Calculations on VMo2SiC (space group #63) with r²SCAN, from the optical spectrum yield a ħω_p (Drude) of 4.07 eV.
With r²SCAN+U, we obtain for CdNiO2 (space group Fd-3m) a V/N of 11.0 Å³/atom.
Calculations on rock-salt caesium fluoride with r2SCAN yield a magnetic moment of 0.00 μB per atom.
Calculations on SrPd3Zn2 (space group #191) with PBEsol yield an intrinsic resistivity at 300 K of 7.3 μΩ cm.
Calculations on sodium tin tribromide (space group #173) with r²SCAN+rVV10, for one domain at 0 K yield an absolute c-axis piezoelectric strain coefficient d33 of 79.2 pC/N.
Calculations on Dy3Sc2S6 (space group #12) with r2SCAN yield a shear modulus G of 53 GPa and a Young modulus of 132 GPa.
Calculations on Na2Ca3AuSb3 (space group #38) with HSE06 yield a formation enthalpy of -0.88 eV per atom.
Calculations on LiAlAs2O7 (space group C2) (gap: G0W0) with the Bethe-Salpeter equation (on r²SCAN's bands) yield a BSE binding energy of the lowest singlet exciton of 0.839 eV, a first bright exciton energy above S1 of 0.000 meV, a splitting between the lowest singlet and the first non-dark singlet of 0.000 meV, a first bright exciton's total oscillator strength of 0.35 per nm³, a first bright exciton's oscillator strength in its most strongly absorbed polarisation of 1.1 per nm³ and an energy of the lowest singlet exciton relative to the lowest triplet of 391.6 meV.
With r²SCAN+rVV10, we obtain for Be2B3P7O24 (space group #21) a lowest zone-centre optical mode frequency of 90 cm-1 and a highest Γ-point phonon frequency including LO–TO splitting of 1341 cm-1.
With r²SCAN+rVV10, we obtain for Rb2KAs (space group #225) a calculated density of 3.31 g/cm³, an energy above the lowest-energy combination of other phases of 69 meV atom⁻¹ and an E_coh of 1.79 eV per atom.
Calculations on CsInTeCl6 (space group #216) with the Bethe-Salpeter equation (on r²SCAN's bands) yield a BSE binding energy of the lowest singlet exciton of 0.596 eV, a first bright exciton energy above S1 of 0.000 meV, a first bright exciton's total oscillator strength of 1.60 per nm³ and an energy of the lowest singlet exciton relative to the lowest triplet of 967.2 meV.
Calculations on K2AgInP2 (space group #72) with r²SCAN+rVV10 yield a calculated Eg of 1.68 eV.
Calculations on KIr(SO4)2 (space group #12) with r2SCAN yield a magnetic moment of 0.00 μB per atom.
Calculations on Rb2Te9 (space group #5) with r2SCAN yield an optical dielectric constant of 16.99.
Calculations on β-gold monoselenide with rev-vdW-DF2 yield a V/N of 23.4 Å³/atom. In experiments on AuSe (C2/m), the volume is 23.02 Å³/atom (diffraction).
With r2SCAN, we obtain for NiIrBe3 (space group #107) a magnetic moment of 0.00 μB per atom.
Calculations on MgGeP2 (space group I-42d) with r2SCAN yield a calculated density of 2.99 g/cm³ and an E_coh of 3.49 eV per atom. When MgGeP2 (sphalerite, F-43m) is measured, the density is 2.92 g/cm³ (298 K, X-ray).
Calculations on MoTcTe2 (space group #6) with r²SCAN+rVV10 yield a calculated density of 7.04 g/cm³, an energy above the lowest-energy combination of other phases of 52 meV atom⁻¹, an E_coh of 4.68 eV per atom and an electronic density of states at the Fermi level N(EF) of 0.41 per eV per atom.
Calculations on Y3Pt (space group #62) with r2SCAN yield a calculated density of 6.84 g/cm³, an energy above the lowest-energy combination of other phases of -7 meV atom⁻¹, an E_coh of 5.27 eV per atom and an electronic density of states at the Fermi level N(EF) of 0.97 per eV per atom.
Calculations on digallium triselenide (space group #20) with an optimally tuned hybrid (PBE-based, with a spin-orbit correction) yield a calculated difference between the minimum direct gap and the fundamental gap with the optimally tuned hybrid functional of 0.00 eV.
With r²SCAN+rVV10, we obtain for BeBrCl (space group C2/m) a formation enthalpy of -1.41 eV per atom.
With HSE06, we obtain for BaHf2O5 (space group Cmmm) a calculated Eg of 4.85 eV.
Calculations on Mg3Pd3GeSb2 (space group #156) with r2SCAN yield an energy width ΔE of the transparent range above the lowest plasmon resonance of 0.00 eV, a hyperbolic window width ΔE of 0.00 eV, a C* of 58, a color coordinate L* of 78, a colour coordinate a* of 20 and a colour coordinate b* of 55.
Calculations on Zr3Mo3BP2 (space group #189) with r2SCAN yield a calculated density of 7.58 g/cm³, an energy above the lowest-energy combination of other phases of 62 meV atom⁻¹, an E_coh of 6.07 eV per atom and an electronic density of states at the Fermi level N(EF) of 0.78 per eV per atom.